Computed values

Q: What does r²SCAN+rVV10 give for KGeBrF2 in P21?
A: The highest vibration at Γ, without the longitudinal shift is 545 cm⁻¹, the scattering efficiency of the strongest Raman line between 120 and 400 cm⁻¹ is 49.6 10⁻⁹ per cm and steradian, the scattering efficiency of all the Raman lines between 120 and 400 cm⁻¹, longitudinal ones aside is 149.0 10⁻⁹ per cm and steradian and the share of the strongest Raman line between 120 and 400 cm⁻¹ in the spectrum's area is 12 %.

Q: What does HSE06 hybrid DFT give for perovskite-type rubidium tantalate?
A: The net magnetic moment is 0.00 μB/atom.

Task: estimate the r²SCAN+U result for triclinic Li4Ni3FeO8 in P-1.
Answer: net magnetic moment 0.00 μB/atom

Q: What does r2SCAN meta-GGA give for orthorhombic Li2MgSiS4 in Pmn2_1?
A: The formation energy is -1.34 eV/atom.

Q: What does r²SCAN+rVV10 give for orthorhombic Ba2HgAs2 in Pmma?
A: The net magnetic moment is 0.00 μB/atom.

Task: estimate the r²SCAN+rVV10 result for monoclinic Ba3Br4Cl4 in C2/m.
Answer: formation energy -2.30 eV/atom

Task: estimate the r2SCAN meta-GGA result for trigonal RbC3 in P-3m1.
Answer: net magnetic moment 0.00 μB/atom

Task: estimate the r²SCAN+rVV10 result for monoclinic Na3Sb2Br9 in C2.
Answer: volume 31.6 Å³/atom

Q: What does r2SCAN meta-GGA give for orthorhombic Li3NiNCl in Imm2?
A: The formation energy is -0.92 eV/atom.

Q: What does vdW-DF3-opt2 give for Li4AgH3 in I4mm?
A: The volume is 10.2 Å³/atom.

Q: What does r2SCAN meta-GGA give for antifluorite dicalcium silicide?
A: The computed band gap is 0.78 eV.
In experiments on Ca2Si (Pnma), the band gap is 0.9 eV (298 K).

Q: What does r²SCAN+D4 give for monoclinic CdSbS2Br in C2/m?
A: The holes' least distance to the next band, among the states near their edge is 0.16 eV, the hole mass in the lightest direction is 0.78 mₑ, the hole mass in the heaviest direction is 6.47 mₑ and the holes' distance to the next band at their edge is 0.46 eV.

Q: What does r2SCAN meta-GGA give for orthorhombic Rb2TlSn3F9 in Amm2?
A: The energy above competing phases is 39 meV/atom.

Task: estimate the r²SCAN+rVV10 result for tetragonal AuI2Cl in I4/mcm (NM calculation).
Answer: formation energy -0.15 eV/atom

Task: estimate the r2SCAN meta-GGA result for tetragonal LiMgIn4 in P4/mmm.
Answer: width of the hyperbolic range of photon energy 0.00 eV, chroma C* 1, lightness L* 94, redness a* 0.00, yellowness b* 1 and least plasma energy over polarisations 7.38 eV

Q: What does r2SCAN meta-GGA give for rhombohedral silver bismuth sulphide in R-3m?
A: The static dielectric constant is 88.2.

Q: What does HSE06 hybrid DFT give for Tl2SiSe3 in P-1?
A: The computed band gap is 2.04 eV.
Measurements on Tl2SiSe3 (phase not stated) find a band gap of 2.1 eV.

Q: What does r2SCAN meta-GGA give for monoclinic Ca2TiGeO6 in P2_1/c?
A: The volume is 10.8 Å³/atom.

Q: What does r²SCAN+rVV10 give for tetragonal LuZrReZn in P4mm?
A: The density is 11.34 g/cm³, the cohesive energy is 5.31 eV/atom and the states at Fermi level is 0.74 per eV per atom.

Q: What does r2SCAN meta-GGA give for Ra3BaPt2 in P-4m2?
A: The volume is 40.3 Å³/atom.

Q: What does r2SCAN meta-GGA give for cubic CaRu2 in Fd-3m?
A: The density is 7.49 g/cm³, the energy above competing phases is 99 meV/atom, the cohesive energy is 4.79 eV/atom and the states at Fermi level is 0.86 per eV per atom.

Q: What does r²SCAN+rVV10 with independent particles and HSE06's gap give for trigonal W4P4Se5S6 in P3?
A: The electronic permittivity by independent particles is 8.26, the spread of the onset of absorption between polarisations is 0.36 eV, the limiting solar efficiency of a film 500 nm thick is 16.4 % and the absorption coefficient at 589 nm is 0.00 per μm.

Task: estimate the r²SCAN+rVV10 result for 6R-TaS2 in R3m (remark: the magnetic order is undecided).
Answer: largest atomic moment 0.06 μB and size of the spin polarisation at Fermi level 0.0 %

Q: What does r2SCAN meta-GGA give for monoclinic thallium antimony disulfide in Cm?
A: The mean electron effective mass is 0.22 m_e.

Q: What does HSE06 hybrid DFT give for tetragonal Ba2MoO5 in P4mm?
A: The computed least direct gap is 4.12 eV.

Q: What does r2SCAN meta-GGA give for trigonal Sr2OF2 in P3m1?
A: The electronic permittivity is 2.75, the lowest optical vibration at Γ is 109 cm⁻¹, the highest vibration at Γ, with the longitudinal shift is 466 cm⁻¹ and the mean frequency of the polar vibrations is 185 cm⁻¹.

Task: estimate the r2SCAN meta-GGA result for rhombohedral Mg2Ni3Si in R-3m.
Answer: bulk modulus 140 GPa

Task: estimate the r²SCAN with independent particles and HSE06's gap, where absorption reaches 1 per μm result for rock-salt BaO in Fm-3m.
Answer: photon energy at which absorption reaches 1 per μm 3.56 eV

Q: What does r2SCAN meta-GGA give for B2 ZrRu in Pm-3m?
A: The volume is 17.3 Å³/atom.
When it is measured, the volume is 17.16 Å³/atom (diffraction).

Task: estimate the rev-vdW-DF2 result for triclinic iodine(III) chloride in P-1.
Answer: formation energy -0.35 eV/atom
Experiment gives ICl3 (P-1) a formation enthalpy of -21.34 kcal/mol, or -0.23135 eV/atom (298 K).

Q: What does r2SCAN meta-GGA give for cubic ScRhZnSn in F-43m?
A: The formation energy is -0.56 eV/atom.

Q: What does r2SCAN meta-GGA give for Li3Ge in R-3m?
A: The share of sunlight that a flat surface absorbs is 50 %, the plasmonic quality −ε1/ε2 at 633 nm is 0.00, the reflectance at 633 nm is 27 %, the transmittance of daylight through a film 10 nm thick is 47 %, the contrast of the reflectance between polarisations at 633 nm is 36 points and the ratio of the second-greatest to the greatest of the three principal plasma energies is 0.78.